First-principles data

Task: estimate the vdW-DF-cx result for cubic Rb$_{2}$TeBr$_{6}$.
Answer: formation energy from the elements -1.08 eV atom⁻¹

Q: What does revTPSS give for cubic Cr3 Si1 (No. 223)?
A: The incompressibility is 270 GPa.

In the lab, S4 Tm2 Zn1 (Pnma) shows a = 13.308, b = 7.769, c = 6.285 Å (diffraction, on the paper's own axes).
Q: What does optB88-vdW give for orthorhombic S4 Tm2 Zn1 (No. 62)?
A: The a is 13.330 angstrom, the cell parameter along the b axis is 7.755 angstrom and the c lattice constant is 6.288 angstrom.

Experimentally, Ir2 Nd1 (Fd-3m) has a formation enthalpy of -0.7006 eV/atom (powder, direct synthesis calorimetry).
Task: estimate the MACE-MPA-0 (a learned potential that was trained on PBE), at its own relaxed structure and not DFT's result for cubic Ir2 Nd1 (No. 227).
Answer: formation energy from the elements -0.70 eV atom⁻¹

Q: What does r2SCAN+rVV10 give for B3 BeS?
A: The theoretical minimum direct band gap is 6.19 eV.

As measured, KF (Fm-3m) has a = 5.34 Å (298 K, x-ray diffraction).
Task: estimate the PBE result for rock salt KF.
Answer: a 5.414 angstrom

Task: estimate the CAM-B3LYP result for monoclinic B5 Cd1 K3 O10 (No. 14) (single point on the r2SCAN geometry).
Answer: theoretical bandgap 8.78 eV

Experiment gives ZrFe2 (Fd-3m) a formation enthalpy of -75 kJ/mol (give or take 0.021, at 298 K, from a review of thermodynamic studies).
Task: estimate the rev-vdW-DF2 result for C15 ZrFe2 (Fd-3m).
Answer: formation energy from the elements -0.31 eV atom⁻¹

When CsI (Pm-3m) is measured, the band gap is 6.2 eV.
Task: estimate the an optimally tuned hybrid with spin-orbit coupling result for CsCl-type CsI (No. 221) (r2SCAN+rVV10 optimized structure).
Answer: theoretical bandgap 6.27 eV

Task: estimate the CAM-B3LYP result for K2CuGa3Se6 (C2/c) (on the r2SCAN+rVV10 structure).
Answer: theoretical minimum direct band gap 4.96 eV

Experiment gives MgMoO4 (C2/m) a volume of 13.23 Å³/atom (293 K, diffraction).
Task: estimate the PBE+D3 result for wolframite-type MgMoO4 (P2/c).
Answer: volume per atom 11.0 Å³/atom

Measurements on Cl3 Er1 (C2/m) find a formation enthalpy of -998.7 kJ/mol (298 K).
Q: What does vdW-DF2 give for monoclinic Cl3 Er1 (No. 12)?
A: The formation energy from the elements is -2.58 eV atom⁻¹.

In the lab, As1 Nb2 Rb3 Se11 (Cc) shows a volume of 29.12 Å³/atom (diffraction).
Task: estimate the vdW-DF-cx result for monoclinic As1 Nb2 Rb3 Se11 (No. 9).
Answer: volume per atom 28.6 Å³/atom

Q: What does HLE17 give for magnetoplumbite-type BaFe$_{12}$O$_{19}$ (r2SCAN+U relaxed structure)?
A: The theoretical bandgap is 1.25 eV.

Experiment gives Ba3Tb2P4S16 (Pbcn) a volume of 24.74 Å³/atom (293 K, diffraction).
Q: What does BEEF-vdW give for Ba3Tb2P4S16 (Pbcn)?
A: The volume per atom is 26.3 Å³/atom.

Q: What does LDA give for monoclinic B3 Cd4 Gd1 O10 (No. 8) (remark: in its own antiferromagnetic order)?
A: The net magnetic moment μ is 0.00 μB/atom.